Crystal & Space group & System & Theory & Remark & Result & measured \\
\hline
Ti3Li & P4/mmm & - & r2SCAN & - & cell volume per atom 18.3 Å³/atom & - \\
CrAs2 & P6_3/mmc & - & AM05 & - & cell volume per atom 16.7 Å³/atom & - \\
K4HClBr2 & P2/m & - & PBEsol+D3 & - & cell volume per atom 30.5 Å³/atom & - \\
Sc3SbBi2 & P-3m1 & - & PBEsol & - & calculated E_gap 0.00 eV & - \\
Ir3Ga2Al & P4/mmm & +0.75% biaxial strain in the (001) plane & HSE06 & - & lowest ω_opt(Γ) (< 0 if imaginary) 71.93 1/cm & - \\
V6ZnSb & Pm-3 & - & HSEsol+SOC & - & cell volume per atom 13.6 Å³/atom & - \\
W3Ti & Ama2 & on the lattice of W3Mo & r2SCAN & doubtful & density of electronic states g(E) within roughly 0.2 eV on either side of the Fermi level 0.871 states/eV per atom & - \\
LiMgH3 & R3c & - & r2SCAN & - & formation energy -0.34 eV/atom & - \\
PdSe2 & Pnnm & - & PET-MAD-S 1.6 (machine-learned potential) & - & cell volume per atom 21.0 Å³/atom & PdSe2 (Pbca): volume 21.20 Å³/atom (diffraction) \\
In2TeSe & R3m & - & MACE-MPA-0+D3(BJ) (machine-learned potential) & - & lowest ω_opt(Γ) (< 0 if imaginary) 37.02 1/cm & - \\
SiN2 & Pa-3 & +2.4% biaxial strain in the (001) plane & PBEsol & without LO-TO splitting & top zone-centre optical mode 989 1/cm & - \\
SrFe2O6 & P-31m & - & PBEsol+DMFT & not the ground state & maximum long-time d-shell magnetic moment in the paramagnetic phase 2.802 μB; largest equal-time local magnetic moment of any d shell 3.074 μB & - \\
PtPdSi & F-43m & - & HSE06 & without LO-TO splitting & top zone-centre optical mode 320 1/cm & - \\
Mg6SO3Se2 & P1 & +3% biaxial strain in the (100) plane, other dimensions held & DD-RSH-CAM & - & calculated E_gap 3.37 eV & - \\
BaTeI & Immm & - & PBEsol & doubtful & m_e* 0.31 m_0 & - \\
Pb3ZnS2Se2 & R3m & on the lattice of Pb3CdS2Se2 & SevenNet-0 (machine-learned potential) & without LO-TO splitting & top zone-centre optical mode 218 1/cm & - \\